First-principles data

formula; symmetry; case; functional; remark; result; experiment
CFSc; C2/m; -; r2SCAN+rVV10; -; "ρ 3.17 g/cm3; formation energy ΔEcp relative to the most competing phases 197 meV/atom; atomisation energy per atom 6.35 eV atom⁻¹; electronic density of states at the Fermi level N(EF) 0.16 per eV per atom"; -
thorium iron germanide ThFe2Ge2; I4/mmm; -; DFT-r2SCAN; -; computed electronic band gap 0.00 eV; -
Tb-Mg-Rh compound TbMgRh; P-62m; -; DFT-r2SCAN; -; "ρ 7.72 g/cm3; formation energy ΔEcp relative to the most competing phases 9 meV/atom; electronic density of states at the Fermi level N(EF) 0.55 per eV per atom"; -
rock salt BrK; -; -; DFT-r2SCAN; -; computed electronic band gap 5.06 eV; optical gap = 6.7 eV (lowest absorption peak)
LuOs2BC; Cmcm; -; the learned potential PET-MAD, at its own relaxed structure and not DFT's; -; "mean atomic volume of the MLFF-optimized structure 13.01 Å³/atom; formation energy from a machine learning potential at its own optimized geometries -0.383 eV atom⁻¹; ΔE_MLIP vs. competing phases (all phases MLIP-relaxed) 22 meV/atom"; -
sodium silver bromide NaAgBr2; R-3m; -; r2SCAN+rVV10; -; E_form -1.10 eV atom⁻¹; -
GaP with 1×10¹⁵ cm⁻³ Be at +0.45% strain; -; -; effective-mass theory with HSE06 parameters and dopant level; the next with an even envelope; separation from the next energy level 26.0 meV; -
NbN-gated GaN with a 14-monolayer nitride barrier (layer sequence 9×Al, 1×In, 4×Al) and In in channel monolayer 3 at strain ε = −1.5%; -; -; our DFT code (LDA); planes in order from the GaN; "two-dimensional carrier density n2D 19.3 10¹²/cm²; smallest out-of-plane buckling of a nitride atomic layer 0.56 angstrom; depth of the two-dimensional electron system (2DES) 5.56 angstrom; subband splitting ΔE 1.10 eV"; -
scandium ruthenium hydride ScRuH; Pmma; -; DFT-r2SCAN; -; E_form -0.62 eV atom⁻¹; -
lithium aluminum tantalum oxide Li7AlTa2O10; P-1; -; GW (G0W0@r2SCAN); -; computed electronic band gap 7.41 eV; -
BrClPb; Pnma; -; r2SCAN+rVV10; -; "ρ 6.58 g/cm3; formation energy ΔEcp relative to the most competing phases -18 meV/atom; atomisation energy per atom 3.24 eV atom⁻¹"; -
titanium mercury carbide Ti2Hg2C; P-3m1; face: (0 0 1); r2SCAN, with faces that a learned potential relaxed and DFT didn't; -; energy of formation of a 5 nm nanocrystal based on surface slabs optimised with an ML potential instead of DFT -0.348 eV atom⁻¹; -
PdSO4; C2/c; -; DFT-r2SCAN; -; computed electronic band gap 1.47 eV; -
GeH2(NMe2)2, 100 °C; -; -; our DFT code (PBE-D3); -; "saddle-point energy on oxide -0.11 eV; reaction energy E_rxn on the oxide substrate -0.44 eV; log10 of the oxide selectivity 7.05; common logarithm of the covered fraction of the less reactive surface -6.35"; -
SrRu3C; Pm-3m; -; DFT-r2SCAN; -; E_form 0.40 eV atom⁻¹; -
3R-AgCoO2 (01-12); -; spin-paired calculation; DFT-r2SCAN; -; E_vac − E_VBM 4.78 eV; -
Mg-doped InAs (10^16.6 cm⁻³) grown at 700 °C with an anion share of 0.5; -; -; VASP (PBEsol with hybrid band edges); -; "log₁₀ of the free-hole density nh in cm⁻³ 14.20; log₁₀(solubility/cm⁻³) 19.86; μ − μ_sat -0.625 eV"; -
manganese vanadium oxide MnVO5; Cm; -; r2SCAN+U; -; volume per atom 12.8 Å³/atom; -
vacant triply coordinated oxygen site next to a single Ti atom in HfO2 with Δμ(O) set to −2.8 eV; -; -; our DFT code (r2SCAN, Freysoldt); -; "lattice relaxation energy for the first electron 1.03 eV; first-electron optical trap depth 2.87 eV; binding energy (BE) 0.436 eV"; -
TlCuBeSe2; I-4m2; -; r2SCAN+rVV10; -; total magnetic moment per atom 0.00 Bohr magnetons per atom; -
BS3Si; P-3; -; DFT-r2SCAN; -; "ρ 2.14 g/cm3; formation energy ΔEcp relative to the most competing phases 148 meV/atom; atomisation energy per atom 4.44 eV atom⁻¹"; -
cubic K2SnCl6; Fm-3m; -; the study of doping limits (r2SCAN+rVV10, against HSE06's band edges); -; "n-type pinning energy below the CBM 0.00 eV; p-type dopability limit above the valence band edge 1.49 eV; higher of the two doping limits, each measured into the gap from its band edge 1.49 eV"; -
La-Y-Ir compound LaYIr2; Pmmn; -; DFT-PBE; -; total magnetic moment per atom 0.00 Bohr magnetons per atom; -
Ba2Pt2BCl2; I4/mmm; -; r2SCAN+rVV10; -; E_form -1.66 eV atom⁻¹; -